Fe3GeS4O [P-6m2], +1.2% (0001) biaxial strain | MACE-MPA-0 (machine-learned potential) | volume per atom 18.1 Å³/atom
PdAuSn8 [C222], +2% (001) biaxial strain | AM05 | calculated VBM–CBM gap 0.00 eV
Cs2NaAuCl6 [I4/mmm], +2.4% biaxial strain in the (110) plane, other dimensions held | PBE+D3(BJ) (remark: doubtful) | hole effective mass (harmonic mean over directions) 2.216 mₑ
delta′-NbN, +1.6% uniaxial strain parallel to [1-100] | AM05 | DOS near EF (about ±0.2 eV) 0.306 states/eV per atom | average Fermi velocity 4.161 10⁵ m/s
MoCoB [Pnma] | DFT-PBE | volume per atom 10.2 Å³/atom [observed: volume 10.26 Å³/atom (diffraction)]
WMo5N6 [C2/m] | optB88-vdW (remark: doubtful: it includes the strain energy of another functional's geometry) | heat of formation -0.56 eV/atom
Cd2HgZnS4 [P3m1], (0001) in-plane biaxial strain of +1.6%, no out-of-plane cell relaxation | TPSS | conduction-band effective mass 0.11 mₑ
BiInSeTe2, sheet | HSE03 | calculated minimum direct band gap 1.272 eV
CdZnS2 [P6_3mc], (10-10) in-plane biaxial strain of +2%, no out-of-plane cell relaxation | DFT-PBEsol (remark: without LO-TO splitting) | ω_max(Γ) 319 cm^-1
W2S3Se [P3m1] | optB88-vdW | calculated VBM–CBM gap 0.93 eV
WMoN2 [P3m1], -3% biaxial strain in the (10-10) plane | DFT-PBE | volume per atom 11.8 Å³/atom
IrCo [R-3m] | DFT-PBEsol | DOS near EF (about ±0.4 eV) 1.289 states/eV per atom | maximum local spin moment 1.449 μB
PbHgTe2 [R-3m], at 1 GPa | DFT-PBEsol | DOS near EF (about ±0.2 eV) 0.351 states/eV per atom | average Fermi velocity 7.311 10⁵ m/s
ZrRuSi [P-62m] | DFT-PBE | DOS near EF (about ±0.2 eV) 0.460 states/eV per atom
VSSe, 2D sheet, both in-plane lattice constants changed by +1% | PW91 | magnetization M 0.33 μB per atom
Fe5Pd2PtNi2 [P4mm] | PET-OMat-S (machine-learned potential) | lowest q = 0 optical phonon frequency ν_opt (minus sign if imaginary) 58.43 cm^-1
Ti3Nb2CN4 [R3m], -2% uniaxial strain parallel to [0001] | DFT-PBEsol | DOS near EF (about ±0.2 eV) 0.391 states/eV per atom | elastic strain energy 4.742 meV per atom | applied uniaxial stress (σ > 0 for tension) -6.958 GPa
MnCdCl4, 2D sheet, keeping the MgCdCl4 lattice | DFT-PBE | EA 4.30 eV
Mn2NiAuPb2 [R3m] | DFT-PBE | magnetization M 1.32 μB per atom
cubic Li3Bi, (001) in-plane biaxial strain of +2.4%, no out-of-plane cell relaxation | PBE+D3(BJ) | calculated VBM–CBM gap 0.33 eV [observed: unstrained Li3Bi (Fm-3m): band gap 0.7 eV (thermal gap)]
TlGa2P3 [I-4m2] | DFT-PBE | hole effective mass (harmonic mean over directions) 0.074 mₑ | polycrystalline shear modulus in the Voigt-Reuss-Hill approximation 39.53 GPa | VRH-averaged elastic modulus E 98.56 GPa | c11 125.2 GPa | c12 22.36 GPa
Zn2SSe [P-4m2], +1.2% uniaxial strain parallel to [001] | GW (G0W0 from PBE) | calculated minimum direct band gap 2.392 eV
KAs [P212121], at 3 GPa | DFT-PBEsol | volume per atom 27.0 Å³/atom [observed: KAs (P212121) at ambient pressure: volume 31.13 Å³/atom (293 K, diffraction)]
Ba2YInSe5 [Cmc21], -1% biaxial strain in the (001) plane | DFT (LDA) | hole effective mass (harmonic mean over directions) 0.439 mₑ